DFT results

1. LaGeSb in Cmcm, (130) surface: RPBE adsorption energy of intact N2 (RPBE) -0.26 eV
2. F5GeLi in C2/c, monoclinic: DFT-r2SCAN D_calc 3.40 g/cm^3, decomposition energy ΔEd (compound minus competing phases) -11 meV atom⁻¹, cohesive energy Ec 4.19 eV atom⁻¹
3. CoN2OSr3 in P4/mmm, tetragonal: DFT-r2SCAN incompressibility 80 GPa
4. Ba2S2Se2Zr in I4/mmm, tetragonal: r2SCAN+rVV10 average volume per atom 28.9 Å^3/atom
5. CdInPS in I212121, orthorhombic: DFT-HSE06 computed minimum direct band gap 1.43 eV, computed band gap including spin-orbit coupling 1.43 eV
6. CoGeV6 in Pm-3, cubic: DFT-r2SCAN incompressibility 197 GPa
7. Ru2Ir5 in R-3m, (0001) surface: DFT-r2SCAN DFT-r2SCAN adsorption energy of atomic oxygen 0.61 eV, energy of adsorption of CO (r²SCAN meta-GGA) -2.17 eV, difference in adsorption energy (O minus CO) at the r2SCAN level 2.784 eV
8. Ca2RuO4 (dicalcium ruthenate) in Pbca, orthorhombic: r2SCAN+rVV10 D_calc 4.68 g/cm^3, decomposition energy ΔEd (compound minus competing phases) 27 meV atom⁻¹, cohesive energy Ec 5.65 eV atom⁻¹
9. Co2FeMn in P4/mmm, tetragonal: DFT-r2SCAN magnetization M 2.27 μB per atom
10. Co5Ir2 in C2/m, (111) surface: DFT-r2SCAN surface energy per unit area 2.40 J/m^2
11. AgZnGaTe3 in I-42d, neutral Ag vacancy, Ag-rich: r2SCAN+rVV10 formation energy E_f 0.47 eV
12. FeMn2Sn in Imm2, orthorhombic: DFT-r2SCAN magnetization M 0.00 μB per atom; vs experimental value: FeMn2Sn (alloy, P63/mmc): saturation moment per atom = 1.045 μB (5 K, neutron powder diffraction)
13. MgMn6Sn6 in P6/mmm, hexagonal: DFT-r2SCAN minimum anti-site pair energy 0.63 eV
14. LaS6Y3 in P21/m, monoclinic: DFT-r2SCAN rigidity modulus 35 GPa, E-modulus 91 GPa
15. N16Ni32Si in I4/mmm, tetragonal, spin polarisation off: DFT-r2SCAN average volume per atom 9.3 Å^3/atom
16. Te2Se in P63mc: DFT-HSE06 computed bandgap 0.59 eV